At the PBEsol level, ordered Hf₀.₅Zr₀.₅S₂ [No. 115] shows a volumetric mass density of 5.546 g/cc, a mean nearest-neighbor separation of 2.526 angstrom, a cell parameter a of 4.349 angstrom, a c of 6.298 angstrom and an average distance from the Zr site to its 8 nearest neighbors of 2.699 angstrom.
At the PBE+D3(BJ) level, ordered W₀.₅Mo₀.₅SSe [No. 156] (+1% strain applied along the [112̄0] axis) shows an average Poisson strain of -0.178 %.
According to PBE, wurtzite indium(III) phosphide [No. 186] has a mean atomic volume of 26.4 Å3/atom. Experiment gives InP (F-43m) a volume of 25.41 Å³/atom (diffraction).
At the PBE level, VWC [No. 31] shows a cell parameter a of 2.959 angstrom, a unit-cell edge length b of 5.166 angstrom, a c of 4.619 angstrom, a volumetric mass density of 11.61 g/cc, a mean nearest-neighbor separation of 2.047 angstrom and a smallest first-neighbour distance of vanadium of 2.015 angstrom.